Computed values

antifluorite K2S by BLYP → lattice parameter a 7.567 Å [expt.: a = 7.39 Å (fluorite, X-ray diffraction)]
thiospinel CuRh2S4 by r²SCAN0 → atomic volume 16.6 Å3/atom [expt.: volume = 16.76 Å³/atom (diffraction)]